Simulation summary

When NdS [Fm-3m] (+1.2% uniaxial strain along [001]) is calculated with CHGNet 0.3.0 (machine-learned potential), the mean atomic volume is 24 A^3/atom. When unstrained NdS (Fm-3m) is measured, the volume is 22.92 Å³/atom (diffraction).

When ordered HfSSe₀.₅Te₀.₅ [P3m1] is calculated with rSCAN, the N(E) within ~0.2 eV of EF is 0.287 states/eV per atom.

When K3LiO2 [Pn-3m] is calculated with HSE06, the calculated Eg^dir is 2.957 eV.

When I₂InNbP₂ [P2/m] (under 1.5 GPa) is calculated with optB88-vdW, the N(E) within ~0.2 eV of EF is 0.516 states/eV per atom.

We ran PBEsol on Ge₅Se₇Sn₂ [C2/m] (uniaxial strain ∥ [001]: -3%, transverse dimensions constant) and found that its average nearest-neighbour interatomic distance is 2.747 Å, its shortest bond length from Ge to its first coordination sphere is 2.706 Å and its longest Ge–neighbour distance in the first coordination sphere is 2.854 Å.

We ran GFN1-xTB (tight binding) on Mo₃S₆Se₂Ta [P3m1] ((0001) biaxial strain, ε = -3%) (remark: doubtful: it relaxed to a cell whose proportions differ from the given one's by over 8%) and found that its N(E) within ~0.4 eV of EF is 0.222 states/eV per atom, its total energy per atom referenced to zero strain is 19.38 meV/atom and its average in-plane normal stress (+ tensile, − compressive) is -6.062 GPa.

When C14 Laves phase NbFe2 [P63/mmc] is calculated with PBEsol (remark: doubtful), the magnetic moment is 0.1 μB/atom.

When Au₂GaScSe₄ [P-3m1] is calculated with PBE (remark: doubtful), the C44 is 6.12 GPa, the Poisson's ratio from the Hill-averaged bulk and shear moduli is 0.382, the longitudinal acoustic velocity (polycrystalline average) is 3.218 km s⁻¹, the isotropic aggregate VS is 1.407 km s⁻¹ and the Debye temperature (elastic) is 160.2 K.

We ran r2SCAN on Hf8N5 [P-4m2] (+1.2% uniaxial strain along [001]) (remark: doubtful) and found that its total energy per atom referenced to zero strain is 1.703 meV/atom.

We ran LDA on Hf₂O₆PbSn [P4/mmm] and found that its heat of formation is -2.9 eV atom⁻¹.

When ordered Ga₀.₅Al₀.₅N [Cm] is calculated with LDA, the calculated Eg^dir is 3.095 eV.

We ran PBEsol on CdIn2Se4 [Aem2] and found that its total-energy difference E − E(ordered I-4) is 11.05 meV/atom.

We ran rSCAN on MoN₂Ti [P-3m1] and found that its calculated band-gap energy is 0.0 eV.

We ran PBE on zinc(II) selenide [P6₃mc] (in the ZnS lattice) and found that its isotropic shear modulus μ (Hill approximation) is 22.36 GPa, its VRH-averaged elastic modulus E is 62.76 GPa, its C11 is 138.3 GPa, its C12 is 99.05 GPa and its C13 is 83.20 GPa. Experimentally, unstrained ZnSe (F-43m) has a shear modulus of 29.1 GPa and a Young's modulus of 66 GPa (single crystal).

We ran PBEsol on SnTi₃ [Pm-3m] (+1.5% uniaxial strain parallel to [001]) and found that its mean atomic volume is 17 A^3/atom.

We ran PBE on AgC₂Co [Amm2] and found that its mass density is 7.243 g/cc, its average nearest-neighbour interatomic distance is 1.868 Å, its lattice parameter along the a axis is 2.585 Å, its unit-cell parameter b is 2.888 Å, its c is 11.72 Å and its mean bond length between the C site and its 2 nearest neighbours is 1.421 Å.